DFT results

When Ge2MoNbSi6W2 [Pm] (-2% (001) biaxial strain) is calculated with PET-MAD-S 1.6 (machine-learned potential), the energy relative to the unstrained structure is 14.47 meV/atom and the ⟨σ∥⟩ (tension positive) is -8.767 GPa.
We ran PBE0@PBE on Al3B5N8 [Pmm2] (at a pressure of 6 GPa) and found that its theoretical VBM–CBM gap is 4.81 eV.
When wurtzite CdTe is calculated with DFT (PBE) (remark: doubtful), the ⟨ε∞⟩ is 9.144 and the directionally averaged long-wavelength refractive index is 3.024. In the lab, CdTe (F-43m) shows an electronic permittivity of 7.1 and a refractive index of 2.67 (infrared).
When Ca2Cu3O6Sr [Cmmm] is calculated with MACE-MPA-0 (machine-learned potential), the mean atomic volume is 12.6 Å³/atom.
We ran rev-vdW-DF2 on Ti2NbN3 [Immm] (+0.75% biaxial strain in the (001) plane) and found that its electronic DOS in a window of about ±0.2 eV centered on the Fermi energy is 0.431 states/eV per atom.
We ran r²SCAN+D4 on BiSe [P63mc] (remark: doubtful: it includes the strain energy of another functional's geometry) and found that its relative total energy (P-3m1 phase taken as zero) is 359.3 meV/atom.
When AgAuSb3 [C2] is calculated with MACE-MPA-0 (machine-learned potential), the mean atomic volume is 25.6 Å³/atom.
When C15b HfNi5 (uniaxially strained by -1.5% along [110]) is calculated with DFT (PBE), the mean atomic volume is 12.3 Å³/atom.